According to DFT (r2SCAN), ilmenite-type magnesium metagermanate has a modulus of rigidity of 108 GPa and a modulus of elasticity of 271 GPa.

According to DD-RSH-CAM with spin-orbit coupling, InGa3O6 [Cm, #8] has a computed band gap of 4.67 eV. Experimentally, (In0.25Ga0.75)2O3 (alloy) has a band gap of 4.55 eV (film).

According to r²SCAN0, MgGaF5 [P1, #1] (remark: without LO-TO splitting) has an ω_max(Γ) of 684 cm^-1.

At the DFT (r2SCAN) level, SrZn2Ge2 [I4/mmm, #139] shows a total magnetic moment per atom of 0.00 μ_B/atom.

According to DFT (r2SCAN), LaTaN3 [C2/m, #12] has a B0 of 136 GPa.

According to an optimally tuned hybrid with spin-orbit coupling, copper(I) tetracyanoborate [P-43m, #215] has a computed band gap of 5.86 eV.

At the r²SCAN+rVV10 level, Pr3RuCl3 [Pnma, #62] shows a mean atomic volume of 25.4 Å³/atom. When Pr3RuCl3 (Pnma) is measured, the volume is 25.76 Å³/atom (293 K, diffraction).

At the DFT (r2SCAN) level, Li3RuO4(010) [P2/c, #13] shows an E_surf of 0.85 J/m².